Simulation summary

copper oxide (CuO2) (R-3m), 2D sheet, 1 layer thick
functional: rev-vdW-DF2
work function Φ: 7.76 eV

rock-salt TaC (Fm-3m), Si substituting for C, 1 in 27
functional: HSE
ΔE_sub: 4.00 eV

U2Ni2Sn intermetallic (P4/mbm)
functional: BEEF-vdW
total magnetic moment per atom: 0.39 Bohr magnetons per atom

Nb4Co3Rh intermetallic (Fmm2)
functional: GGA-PBEsol
atomic volume: 14.2 Å^3/atom

VK2FCl4 (P4/mmm), substitutional cobalt impurity at the vanadium site, 1/4 substitution
functional: GGA-PBEsol
ΔE_sub: 3.04 eV

barium copper arsenide (BaCu6As2) (P4/mmm), substitutional germanium impurity at the arsenic site, 1/8 substitution
functional: r²SCAN
a-axis lattice constant: 4.159 Å
c lattice constant: 8.809 Å
average of the 5 shortest interatomic distances from the doping site: 2.439 Å
change in average atomic volume: 0.135 %

Al2In2AsSb3 (P3m1), neutral aluminum-site vacancy (next to 1 As and 3 Sb), supercell of 32 atoms
functional: r²SCAN
remark: doubtful
net magnetic moment of the simulation cell (spin only): 0.937 μB

Sc4WRu5 intermetallic (P4/mmm)
functional: r²SCAN
ΔHf: -0.50 eV/atom

Zn3S2Se (Pm), neutral sulfur-site vacancy (site 1 of 4), vs. pure elements, 24 atoms/cell
functional: GGA-PBEsol
formation energy E_f: 3.82 eV

CuIn4 (P4/nbm), (001) surface, 11.5 Å film
functional: HSEsol
density of states within about 0.2 eV of the Fermi energy: 0.419 states/eV per atom

Y2O3 (R-3c)
functional: r²SCAN
atomic volume: 14.6 Å^3/atom
experiment: Y2O3 (Ia-3): volume = 15.07 Å³/atom (298 K, diffraction)

ScAlN2, (001) film, about 8 Å thick ({100} on the underlying cubic axes), with Ga for the outermost Sc
functional: GGA-PBEsol
electron affinity (EA): 4.30 eV

IrNiSn4 intermetallic (P4/mmm), (101) surface plane, 7.2 Å thick
functional: BEEF-vdW
work function Φ: 4.39 eV

GaNb2C MAX phase (P6_3/mmc), substitutional titanium impurity at the niobium site, 1/16 substitution
functional: OFR2
density of states within about 0.4 eV of the Fermi energy: 0.407 states/eV per atom

Sr2AuZn3 intermetallic (Fmmm), neutral zinc-site vacancy (site 1 of 2), vs. pure elements, 36 atoms/cell
functional: HSE
remark: doubtful: it includes the strain energy of another functional's geometry
formation energy E_f: 0.58 eV

potassium bismuth oxide (KBiO2) (C2/c), (100) surface plane, 15.9 Å thick
functional: mTASK
calculated direct band gap: 3.320 eV